r2SCAN gives NbPd3 (No. 59) a cell volume per atom of 15.3 Å³ per atom. Experimentally, NbPd3 (I4/mmm) has a volume of 15.01 Å³/atom (diffraction).
r2SCAN+rVV10 gives a (100) slab of CdSiN2 (No. 33) a valence band maximum below the vacuum level of 5.26 eV.